DFT results

Compound  Space group  System  Functional  Remark  Result  experiment
In2CTe  R3m  -  PET-MAD-S 1.6 (machine-learned potential)  -  polycrystalline shear modulus in the Voigt-Reuss-Hill approximation 26.71 GPa; Young's modulus E in the Hill approximation 69.20 GPa; C11 112.8 GPa; C12 33.66 GPa; C13 28.97 GPa; C33 99.48 GPa  -
ordered WS1.5Se0.5  Pm  2D slab, layer count 2  DFT-LDA  -  calculated bandgap 1.32 eV  -
β-Ag2Te  P21/c  (001) surface, 3.8 Å film  HSE06 hybrid DFT  -  calculated minimum direct band gap 0.484 eV  -
CuBiSCl2  Cmcm  (100)-oriented surface, film thickness 8.0 Å  HSEsol  -  electron affinity (EA) 4.39 eV  -
TiNbGe4  F222  neutral vacant niobium site (Va_Nb), 36-atom supercell  DFT (PBEsol)  -  density of electronic states g(E) within roughly 0.4 eV on either side of the Fermi level 0.382 states/eV per atom  -
FePtNi2  Pmmm  -  r2SCAN meta-GGA  -  density of electronic states g(E) within roughly 0.2 eV on either side of the Fermi level 0.778 states/eV per atom; ⟨v_F⟩ 3.297 10⁵ m/s; degree of spin polarisation around E_F -59.01 %; maximum spin magnetic moment on a single atom 3.188 Bohr magnetons  -
ordered Sn0.5Si0.5O2  Pc  neutral vacant tin site (Va_Sn), 24 atoms per supercell, pure elements as reference  SevenNet-0 (machine-learned potential)  -  ΔE_f 9.51 eV  -
Ba2SrCaNb4O12  I4/mmm  -  r2SCAN meta-GGA  -  cell volume per atom 13.4 Å^3/atom  -
ordered Hf0.5Zr0.5O2  C2/m  2D slab, 1 layer thick  HSE06@PBE  -  calculated bandgap 6.43 eV  -
In2GaAs3  P3m1  (11-20)-oriented surface, film thickness 6.3 Å  DFT (PBEsol)  -  E_vac − E_VBM 4.97 eV  -
ordered Ta0.25Nb0.75N  P-6m2  -  MACE-MPA-0 (machine-learned potential)  -  heat of formation -1.10 eV per atom  -
B2 CoFe  Pm-3m  (110) surface, 5.9 Å film  DFT-LDA  doubtful  degree of spin polarisation around E_F -56.79 %  -
AgAl3  P-6m2  (11-20)-oriented surface, film thickness 7.2 Å  DFT-LDA  -  electron work function 4.07 eV  -
red ZnP2  -  (001)-oriented surface, film thickness 18.4 Å  PW91  doubtful: it includes the strain energy of another functional's geometry  γ_surf 0.51 J/m^2  -
CdSnO3  C2/m  (001) surface, 14.4 Å film  DFT (PBE)  -  average nearest-neighbor distance ⟨d_NN⟩ 2.083 angstrom; distance between the top and bottom atomic planes of the slab 13.48 angstrom; shortest interatomic contact 2.026 angstrom  -
WMoTe4  Pmma  -  rev-vdW-DF2  -  calculated bandgap 0.78 eV  -
BAlN2  Pmn21  (100)-oriented surface, film thickness 9.9 Å  DFT (PBEsol)  -  E_vac − E_VBM 5.18 eV  -
ε-InSe  -  2D slab, layer count 2  PBE+D3(BJ)  -  electron affinity (EA) 4.59 eV  InSe (layered, R3m): electron affinity 4.45 eV (few layers)
ordered WS0.5Te1.5  P3m1  -  rev-vdW-DF2  -  cell length a 3.438 angstrom; c-axis length 13.67 angstrom  -
GeCu2O4  Fddd  lithium dopant on a copper site (Li_Cu), site fraction 1/8  DFT (PBEsol)  -  cell length a 7.847 angstrom; unit cell dimension b 7.845 angstrom; c-axis length 9.634 angstrom; average distance from the dopant site to its 4 nearest neighbors 1.974 angstrom; volume change per atom -2.596 %  -
In5N2As3  R3m  (11-20) surface, 4.0 Å film  r2SCAN meta-GGA  doubtful: it includes the strain energy of another functional's geometry  γ_surf 0.33 J/m^2  -
Bi2O2BrCl  Imma  2D slab, layer count 2  MACE-MPA-0+D3(BJ) (machine-learned potential)  -  cleavage energy 0.33 J/m^2  -
Sc4InAlN6  Cm  -  DFT-LDA  -  calculated largest spacing between adjacent energy levels near the Fermi level 0.865 eV; calculated energy separation between the highest filled and lowest empty states 0.865 eV  -
1T-HfS2  P-3m1  -  vdW-DF-cx  -  calculated largest spacing between adjacent energy levels near the Fermi level 0.752 eV; calculated energy separation between the highest filled and lowest empty states 0.752 eV  band gap 2.0 eV (indirect)
CaC2-type LaC2  -  -  r2SCAN meta-GGA  -  density of electronic states g(E) within roughly 0.2 eV on either side of the Fermi level 0.321 states/eV per atom; ⟨v_F⟩ 7.559 10⁵ m/s  -
Sn2GeSeTe2  P3m1  (11-20)-oriented surface, film thickness 8.5 Å  SCAN  -  electron affinity (EA) 4.04 eV  -
TaWN2  Imm2  (100)-oriented surface, film thickness 8.7 Å  PET-OMat-S (machine-learned potential)  -  γ_surf 2.14 J/m^2  -
Al2Cu  C2/m  -  DFT (PBE)  -  shortest interatomic contact 2.637 angstrom  -
YCuOTe  P3m1  (11-20) surface, 6.0 Å film  DFT (PBE)  -  average nearest-neighbor distance ⟨d_NN⟩ 2.236 angstrom; distance between the top and bottom atomic planes of the slab 5.244 angstrom; shortest interatomic contact 2.024 angstrom  -
MgGeN2  P3m1  -  HSE06 hybrid DFT  -  calculated bandgap 1.26 eV  MgGeN2 (Pna21): band gap 4.28 eV (film, optical transmittance)
ZrBrCl  P4/nmm  neutral vacant chlorine site (Va_Cl), 24 atoms per supercell, pure elements as reference  PET-OMat-S (machine-learned potential)  -  ΔE_f 2.08 eV  -
WSSe  R3m  2D slab, layer count 5  PBE+D3(BJ)  -  average nearest-neighbor distance ⟨d_NN⟩ 2.454 angstrom; thickness d from the bottommost to the topmost atom 28.35 angstrom; mean interlayer d-spacing 6.271 angstrom  -